Calculated properties

compound	symmetry	case	experiment	theory	remark	result
tetragonal In2SbBi	P4mm, tetragonal	at 6 GPa	-	LAK	doubtful	Fermi-surface average of vF 7.641 10⁵ m/s
trigonal ordered Zr0.5Hf0.5Mo2N3	P-3m1, trigonal	-	-	PW91	-	mean atomic volume 11 Å³ per atom
tetragonal NiAu2O4	I41/a, tetragonal	-1% biaxial strain in the (001) plane	-	DFT (PBE)	-	out-of-plane strain normal to (001) 0.968 %
InAlN2	P-6m2	on the lattice of ScAlN2	-	DFT-LDA	-	orientationally averaged effective hole mass (harmonic average) 0.581 m_0
tetragonal LaIrSi3	I4mm, tetragonal	-	-	DFT (PBEsol)	-	out-of-plane (c-axis) ρλ product 19.09 10⁻¹⁶ Ω m²
tetragonal BaFeSnTe4	I-4, tetragonal	-	-	DFT (PBE)	-	largest on-site spin moment 3.119 Bohr magnetons
monoclinic NbAs2	C2/m, monoclinic	started as C2/m	band gap 0 eV (a metal, no gap)	BLYP	-	calculated bandgap 0.0 eV
hexagonal Pd6Ge2Si	P-62c, hexagonal	-	-	r2SCAN meta-GGA	doubtful: it includes the strain energy of another functional's geometry	E_form -0.6 eV per atom
BiIn2SbTe6	-	2D sheet, -1% uniaxial strain along a shortest lattice vector	-	DFT (PBE)	doubtful	IP 5.2 eV
BiLuO3	P3m1	-	-	MACE-MPA-0 (machine-learned potential)	without LO-TO splitting	ω_max(Γ) 455 cm-1
trigonal BeZnS2	P3m1, trigonal	-	-	AM05	-	CBM effective mass 0.46 m_0
hexagonal LaCu3Pt2	P6/mmm, hexagonal	-	-	PET-OMat-S (machine-learned potential)	-	mean atomic volume 17 Å³ per atom
cubic Mg3MnO4	Pm-3m, cubic	-1% biaxial strain in the (001) plane	-	rigid-ion Morse (force field)	-	energy difference ΔE with respect to the unstrained lattice 1.972 meV per atom; ⟨σ∥⟩ (tension positive) -3.276 GPa
SnSi3C4	Amm2	+1.6% uniaxial strain along [100], other dimensions held	-	DFT (PBEsol)	-	orientationally averaged effective hole mass (harmonic average) 0.449 m_0; energy difference ΔE with respect to the unstrained lattice 3.711 meV per atom; stress along the uniaxial loading direction (positive for tension) 6.385 GPa
orthorhombic FePtCoNi	Pmmm, orthorhombic	-	-	DFT (PBE)	doubtful	near-Fermi-level density of states (DOS, window half-width ≈ 0.2 eV) 0.708 states/eV per atom
monoclinic ordered Hf0.5Ti0.5NbO4	Pm, monoclinic	-	-	r2SCAN meta-GGA	-	a-axis lattice constant 4.799 Å; b-axis lattice constant 3.038 Å; c lattice constant 9.586 Å; crystal density 6.417 g/cm3; average nearest-neighbor distance 1.994 Å; lattice angle β of the conventional cell 90.04 degrees